Computed values

At the DD-RSH-CAM level, Si17C18 (space group Cm, no. 8) shows a calculated band-gap energy of 2.90 eV.

According to DFT-HSE06, CuMgInTe3 (space group Cm, no. 8) has a calculated band-gap energy of 1.42 eV.

According to r2SCAN+U, Rh2WO6 (space group P42/mnm, no. 136) has a calculated band-gap energy of 0.25 eV.

According to DFT-HSE06, Gd2MnIrB4 (space group P21/m, no. 11) has a calculated band-gap energy of 0.00 eV.

According to PBE0, GaAlF6 (space group P312, no. 149) has a calculated band-gap energy of 9.32 eV.

According to DFT-r2SCAN, Cd2In3 (space group I-43d, no. 220) has a calculated band-gap energy of 0.00 eV.

At the DFT-HSE06 level, GaSiTe (space group R-3m) shows a calculated band-gap energy of 1.17 eV.

According to DFT-r2SCAN, Cd2Ge2AsP3 (space group C2, no. 5) has a calculated band-gap energy of 0.92 eV.

According to DFT-HSE06, HfTiNb4O8N4 (space group C2/m, no. 12) has a calculated band-gap energy of 3.17 eV.

At the DFT-HSE06 level, W2Be2C3 (space group P63/mmc, no. 194) shows a calculated band-gap energy of 0.00 eV.

At the DFT-HSE06 level, InAl2F7 (space group Pmc21, no. 26) shows a calculated band-gap energy of 2.11 eV.

According to DFT-r2SCAN, ZnSc9N10 (space group P-3m1, no. 164) has a calculated band-gap energy of 0.00 eV.

At the DFT-r2SCAN level, LaVO4 (lanthanum orthovanadate) (space group P21/c, no. 14) shows a calculated band-gap energy of 3.93 eV. Experiment gives it a band gap of 3.4 eV (monoclinic monazite, powder, 300 K, diffuse reflectance).

According to rev-vdW-DF2, Ba9Bi4C6H6Te4I5F17 (space group P3, no. 143) has a calculated band-gap energy of 0.96 eV.

According to DFT-HSE06, HfSnO3 (space group R3m, no. 160) has a calculated band-gap energy of 3.70 eV.

According to DFT-HSE06, Be3GeSiON4 (space group Imm2, no. 44) has a calculated band-gap energy of 5.00 eV.